Computed values

HSE03 predicts that Pb₄SSeTe₂ in P2/m (sheared by +1.8% between the [100] and [010] axes) has a calculated minimum vertical band gap of 0.853 eV.

r2SCAN gives Hf₂ZrCN₂ in Imm2 a cell parameter a of 3.238 Å, a unit-cell parameter b of 4.575 Å, a lattice parameter c of 9.734 Å, a mass per unit volume of 11.25 g cm⁻³ and a mean nearest-neighbour (NN) spacing of 2.262 Å.

PBEsol gives K₃InCl₆ in Fm-3m (under 1.5 GPa pressure) a volume per atom of 29.4 A^3/atom. Experiment gives K3InCl6 (P21/c) at ambient pressure a volume of 27.65 Å³/atom (295 K, diffraction).

PBE gives VTaC2 in P4/mmm (remark: without LO-TO splitting) a highest phonon wavenumber at q = 0 (without LO–TO splitting) of 673 cm⁻¹.

r2SCAN predicts that Rb2Ni3SnF12 in R-3m has a maximum spin magnetic moment on a single atom of 1.760 μB.

LDA gives Zr₂CN in P-3m1 (remark: doubtful: it includes the strain energy of another functional's geometry) an energy relative to the P3m1 ordering of 15.75 meV/atom.

r2SCAN predicts that hexagonal rhenium diboride in P6₃/mmc has a softest optical mode frequency at q = 0 (negative if unstable) of 153.1 cm⁻¹.

LDA predicts that Pd₂CoNiGe₂ in P-6m2 has a density of states N(E) averaged over approximately E_F ± 0.2 eV of 0.594 states/eV per atom.

r2SCAN predicts that 10H-SiC in P3m1 (at 15 GPa) has a ΔV/V of -5.720 %.

PBE predicts that LuCr₄Si₂ in Pnnm has a cell parameter a of 6.530 Å, a unit-cell parameter b of 7.548 Å and a lattice parameter c of 4.011 Å.

PBE+D3(BJ) gives InGa₄As₅ in R3m a calculated minimum vertical band gap of 0.165 eV. When Ga0.8In0.2As (alloy, F-43m) is measured, the band gap is 1.13 eV (film, 300 K, direct; epitaxial single crystal on (100) GaAs, n = 1e17-1e18 cm-3, electroreflectance).

r2SCAN+rVV10 predicts that W₂NCl₈ in P-1 ((001) biaxial strain, ε = +2%) has a calculated bandgap energy of 0.00 eV.

MS2 predicts that SnSiO₄ in Cmmm has a calculated bandgap energy of 2.68 eV.

vdW-DF-C09 predicts that TaNbN₂ in P3m1 has a volume per atom of 12.9 A^3/atom.

PBE gives Ga₃AlAs₄ in Amm2 ([001] axis strained uniaxially by -3%) a calculated minimum vertical band gap of 0.377 eV. In experiments on Ga0.75Al0.25As (alloy, F-43m), the band gap is 1.81 eV (film, 300 K, direct, reflectivity).

WC predicts that Y₂In₃AlN₆ in Cm has a calculated bandgap energy of 0.47 eV.

GW (G₀W₀@PBE) predicts that Cs₂Na₂PBr in P4mm has a calculated minimum vertical band gap of 0.853 eV.

SevenNet-0 (machine-learned potential) predicts that NaLaRu2O6 in I-42m has a volume per atom of 12.0 A^3/atom.

PBEsol predicts that BiSc₆InN₈ in C2/m has a ΔE_f of -1.37 eV/atom.

PBEsol predicts that ZnSnPBi in I2₁2₁2₁ has a ΔE_f of 0.02 eV/atom.

MACE-MPA-0 (machine-learned potential) predicts that Mn₂SnTiO₆ in R3 has a volume per atom of 11.9 A^3/atom.

PBEsol predicts that ZrTaNbN₃ in Amm2 ([100] axis strained by +1.5%, remaining dimensions unchanged) has a density of states N(E) averaged over approximately E_F ± 0.4 eV of 0.326 states/eV per atom, a strain energy of 4.339 meV/atom and an axial stress under uniaxial loading (tensile positive) of 8.922 GPa.

rVV10 predicts that Cd2SSe in Pmmn (at 1.5 GPa) has a calculated bandgap energy of 0.00 eV.

LDA gives SiGe in P6₃/mmc a volume per atom of 17.5 A^3/atom.

r2SCAN gives Ti₂Pt₂AlP in R3m a volume per atom of 17.2 A^3/atom.

PET-OMat-S (machine-learned potential) gives CuPt-type InGaAs₂ a polycrystalline shear wave velocity of 2.333 km/s and an elastic Debye temperature θ_D of 258.3 K.

PET-MAD-S 1.6 (machine-learned potential) gives Mg2MoN2Cl in P-6m2 a ΔE_f of -0.88 eV/atom.

PBEsol predicts that NbWO₄ in Cmmm has a softest optical mode frequency at q = 0 (negative if unstable) of 127.8 cm⁻¹.

GW (G₀W₀@PBE) gives InAlN₂ in P3m1 (cell parameters taken from GaAlN₂) a calculated minimum vertical band gap of 2.714 eV. When Al0.5In0.5N (alloy, wurtzite, P63mc) is measured, the optical gap is 2.56 eV (film, sputtered on sapphire, degenerate n-type 10^20-10^21 cm-3, Burstein-Moss shifted).

PBEsol gives Ag₃Al₅ in Amm2 ([001] axis strained uniaxially by +0.75%) a density of states N(E) averaged over approximately E_F ± 0.2 eV of 0.342 states/eV per atom and an axial stress under uniaxial loading (tensile positive) of 0.525 GPa.

PW91+SOC gives 1T-hafnium disulphide (sheared by +2.25% between the [1-100] and [0001] axes) a calculated bandgap energy of 0.78 eV. As measured, HfS2 (P-3m1) has a band gap of 2.06 eV (an indirect gap, at 20 K, by optical transmittance and thermoreflectance, on a single crystal).

HSE06 predicts that KRbCd2O3 in R-3m (at 2 GPa) has a calculated minimum vertical band gap of 0.378 eV.